Computed values

compound	symmetry	case	method	V/N [Å³/atom]	observed
fct FePt	-	-	DFT-PBE	14.0	volume 13.80 Å³/atom (diffraction)
Ge2Se2SnTe	No. 156	-	rev-vdW-DF2	26.0	-
SnSe2	P63/mmc	-	PBE+D3(BJ)	24.4	SnSe2 (P-3m1): volume 25.73 Å³/atom (diffraction)
AsGaInN	No. 160	-	DFT-PBE	19.7	-
GeSnTe2	No. 8	-1% biaxial strain parallel to (100)	DFT-PBEsol	28.1	-
rutile ZnF2	P42/mnm	-	DFT-PBE	12.2	volume 11.56 Å³/atom (293 K, diffraction)
barium monoferrite (BaFe2S4)	I4/m	+1% uniaxial strain along [100]	DFT-PBE	22.5	-
TaSi3C4	P3m1	+1.5% uniaxial strain along [11-20]	DFT-PBE	11.5	-